According to r2SCAN, cuprous oxide (space group #96) has a volume of 12.8 Å³/atom. Measurements on Cu2O (Pn-3m) find a volume of 12.97 Å³/atom (diffraction).

According to SOGGA, neutral nitrogen in an interstitial position (N_{i}) in Hf3CuZn8 (space group #8) (vs. pure elements, 36 atoms/cell) (remark: doubtful: it includes the strain energy of another functional's geometry) has a formation energy of -1.18 eV.

At the N12 level, the (10-10) surface of Rh2Ga2Ge (space group P-3m1) (10.7 Å film) shows a work function of 4.23 eV.

At the r2SCAN level, a neutral Cu interstitial in InGa6AlN8 (space group F-43m) (32-atom cell, from the pure elements) shows a formation energy of 4.97 eV.

At the HSE06 level, a nitrogen substitutional on carbon (NC) (site 2 of 4) in NbTi5C6 (space group #10) (substitution level 1/24) shows a substitution energy of -1.86 eV.

At the r2SCAN level, a (11-20) slab of NiAgCu5 (space group #160) (film 5.2 angstroms in thickness) shows a magnetic moment of 0.09 μB/atom.

At the PBEsol level, CsRb2In9 (space group #119) shows a volume of 34.4 Å³/atom.

At the HSE06 level, a thin film exposing the (100) face of CaZnGa3 (roughly 8 Å in thickness, outermost Ca sites occupied by Sr) (remark: doubtful) shows a density of states within about 0.2 eV of the Fermi level of 0.377 states/eV per atom.

At the HSEsol level, a (110) slab of AuCuSn3 (space group #2) (film 7.6 angstroms in thickness) shows a computed band gap of 0.00 eV.

According to HSE03, a (110) film of Mg3La4Sc (about 11 Å thick) has a work function of 2.93 eV.

At the HSE06 level, Al4GeSiO10 (space group #38) shows a lattice constant a of 9.253 Å, a lattice constant b of 3.551 Å and a lattice constant c of 9.237 Å.

According to PBEsol, Be8Se7O (space group #156) has a static dielectric constant of 8.9.